Simulation summary

GFN1-xTB (tight binding) gives SnSi3 (P-4m2, no. 115) (-2.4% strain applied along the [100] axis) a volume per atom of 24 Å³/atom.
GW (G0W0@PBEsol) gives cubic trilithium antimonide (+0.8% strain applied along the [110] axis) a computed min. direct gap of 3.167 eV. In the lab, Li3Sb (Fm-3m) shows a smallest direct gap of 3.1 eV (film, optical).
DFT-PBEsol predicts that MgZnO2 (R-3m, no. 166) ((0001) in-plane biaxial strain of +4.5%) has a volume per atom of 10 Å³/atom.
DFT (LDA) predicts that Cs4ClF3 (Pm-3m) has an average electron effective mass of 2.19 m₀.
GLLB-SC predicts that thallium fluorosilicate (Fm-3m, no. 225) has an average electron effective mass of 0.59 m₀.
DFT-PBEsol gives Li2F (P-3m1, no. 164) a density of 1.533 g/cc, a mean NN distance of 2.020 Å, a cell parameter a of 2.859 Å, a lattice parameter c of 5.029 Å and an average Li-site bond length (3 nearest neighbors) of 2.020 Å.
PET-OMat-S (machine-learned potential) gives TiAgPt2 (P-6m2, no. 187) a VRH shear modulus G of 40.83 GPa, an E_VRH of 111.5 GPa, a C11 of 189.2 GPa, a C12 of 107.3 GPa, a C13 of 110.6 GPa and a C33 of 217.2 GPa.
DFT-PBEsol gives AgIn3 (P-6m2) a computed band gap of 0.0 eV.
DFT-PBEsol gives NbGa3 (I4/mmm, no. 139) ((001) in-plane biaxial strain of +0.75%) a strain along the (001) plane normal of -0.317 %.
DFT-PBEsol predicts that RbYS2 (R-3m) has a cell parameter a of 4.018 Å, a lattice parameter c of 22.66 Å, a density of 3.749 g/cc, a mean NN distance of 2.877 Å, a shortest bond length from S to its first coordination sphere of 2.743 Å and a maximum distance from S to its first-shell neighbors of 2.743 Å. In experiments on it, a = 4.044, c = 22.827 Å (302 K, diffraction).
WC predicts that 3C-metallic silver (+1.5% (001) biaxial strain, out-of-plane dimension fixed) has an avg. Fermi velocity vF of 13.99 10⁵ m/s, an orientationally averaged unscreened plasma frequency of 9.089 eV, a bare in-plane plasma frequency ωp,ab of 9.091 eV, a Drude plasma energy ħω_p along the c axis of 9.086 eV, an orientation-averaged ρλ product of 8.476 10⁻¹⁶ Ω m² and an in-plane ρ0 × λ (⊥ c) of 8.460 10⁻¹⁶ Ω m². Experimentally, unstrained Ag (Fm-3m) has a plasma energy of 9.01 eV (Drude fit by eye to infrared optical constants), a plasma energy of 9.1 eV (Drude model parameter) and a plasma energy of 9.1 eV (Drude, interband term separate).
DFT-PBEsol gives TaMoN (P4/nmm) a density of states within about 0.2 eV of the Fermi energy of 0.252 states/eV per atom, a VRH shear modulus G of 183.5 GPa, an E_VRH of 464.1 GPa, a C11 of 598.4 GPa, a C12 of 228.5 GPa and a C13 of 187.3 GPa.
DFT-r2SCAN predicts that AlB2-type titanium diboride has a ΔHf of -1.1 eV per atom. Experiment gives TiB2 (P6/mmm) a formation enthalpy of -71 kcal/mol (C32, hexagonal).
WC predicts that delta-Pd2Al3 has a density of states within about 0.2 eV of the Fermi energy of 0.234 states/eV per atom.
DFT (LDA) gives Al4Sb3P (P-43m, no. 215) a ΔH_mix relative to AlSb (F-43m) and AlP (F-43m) of 47.07 meV/atom.
DFT-PBEsol gives NbRuSb (F-43m) (on the lattice of NbFeSb) (remark: without LO-TO splitting) a highest-frequency Γ mode without LO–TO splitting of 290 cm⁻¹.